KBa6TiRu4O18 [P-3m1, no. 164] by r2SCAN+rVV10 → mass density 6.11 g/cc, energy relative to the most stable decomposition products 6 meV atom⁻¹, E_coh per atom 5.60 eV/atom, electronic DOS g(E_F) 0.12 per eV per atom
NiTi3O8 [Cmmm, no. 65] by r2SCAN+U → net magnetic moment μ 0.00 Bohr magnetons per atom
SrCa3Mn8O16 [Pmn21, no. 31] by r2SCAN+U → mass density 4.84 g/cc, energy relative to the most stable decomposition products 52 meV atom⁻¹
Ba2Ir [P63/mmc, no. 194], (10-12) surface plane by r2SCAN+rVV10 → γ_surf 0.30 J/m²
K2Mg2(SO4)3 [P213] by r²SCAN → mass density 2.82 g/cc, energy relative to the most stable decomposition products -28 meV atom⁻¹, E_coh per atom 4.65 eV/atom; vs experiment: density 2.83 g/cm³ (langbeinite, 298 K)
BaCu2Te2 [Pnma, no. 62] by HSE06+D3 → net magnetic moment μ 0.00 Bohr magnetons per atom
rocksalt CaTe by HSE → theoretical E_g (direct) 3.53 eV, theoretical SOC-corrected band gap 2.03 eV, mass density 4.29 g/cc, energy relative to the most stable decomposition products -953 meV atom⁻¹; vs experiment: optical gap 4.1 eV, density 4.33 g/cm³ (B1)
Co3WN4 [Pmn21, no. 31] by r²SCAN → bulk modulus B 144 GPa
MgHfN2 [R-3m, no. 166] by r²SCAN → net magnetic moment μ 0.00 Bohr magnetons per atom
Ra2PO2N2H [Pnma, no. 62] by r2SCAN+D4 → formation energy -1.85 eV/atom
Na2TaNbTe4 [Pmmn, no. 59] by r2SCAN+rVV10 → atomic volume 24.9 Å3/atom
Fe4CoCuAs4 [I-4, no. 82] by r²SCAN → mass density 7.21 g/cc, energy relative to the most stable decomposition products 119 meV atom⁻¹, E_coh per atom 3.90 eV/atom, electronic DOS g(E_F) 0.30 per eV per atom
Cu2Ga2TeSe3 [C2, no. 5] by HSE → theoretical bandgap 1.30 eV
TiCoGe [Pnma, no. 62] by r²SCAN → net magnetic moment μ 0.28 Bohr magnetons per atom
RaGe4O9 [P-6c2, no. 188] by r²SCAN → net magnetic moment μ 0.00 Bohr magnetons per atom
KTi6Sb8 [P6/mmm], (0001) surface by r2SCAN+rVV10 → γ_surf 0.22 J/m²
ScHf3Pt4Ge4 [P-43m, no. 215] by LDA → formation energy -0.99 eV/atom
CaMn3GaAl7Te16 [P1, no. 1] by r²SCAN → atomic volume 32.8 Å3/atom
half-Heusler TiNiSb, (110) surface plane by r²SCAN → γ_surf 1.13 J/m²
kyanite-type Al2GeO5 by r²SCAN → atomic volume 9.7 Å3/atom
Al2PI3 [I-42d, no. 122] by r²SCAN → mass density 3.95 g/cc, energy relative to the most stable decomposition products 60 meV atom⁻¹, E_coh per atom 3.09 eV/atom
Zr2Al4C5 [R-3m, no. 166] by r²SCAN → formation energy -0.50 eV/atom
NbFeOsAl [F-43m, no. 216] by r²SCAN → net magnetic moment μ 0.00 Bohr magnetons per atom
(H3O)SbTe3O12 [R3m, no. 160] by the study of doping limits (r2SCAN, against HSE06's band edges) → E_F − E_V at the p-type doping limit 1.87 eV
Y6Zr3NbSn6 [P312, no. 149], (0001) surface plane by r²SCAN → γ_surf 1.26 J/m²
Rh5CuIn4Ga2 [Pmmn, no. 59] by r2SCAN+rVV10 → atomic volume 15.4 Å3/atom
Ca4Ta2O9 [P-3c1, no. 165], (11-20) surface plane by r²SCAN → ionisation potential from a semi-local functional 7.51 eV, semi-local DFT electron affinity (EA) 2.42 eV
K3NaZn12O14 [Pm, no. 6] by HSE → theoretical E_g (direct) 2.47 eV
Mg2VB4 [R-3m, no. 166] by r²SCAN → maximum local moment m_max 0.84 μB, saturation magnetization 0.00 T, spin polarization ratio at the Fermi energy (absolute value) 0.00 %, energy by which FM order is favored over the best competing order -53 meV per magnetic atom
AcHf2N3 [P-3m1] by GGA-PBEsol → net magnetic moment μ 0.00 Bohr magnetons per atom
KTaMoSe4 [Pmm2, no. 25] by r2SCAN+rVV10 → theoretical bandgap 1.10 eV
WSeS [Pm] by vdW-DF3-opt2 → atomic volume 19.2 Å3/atom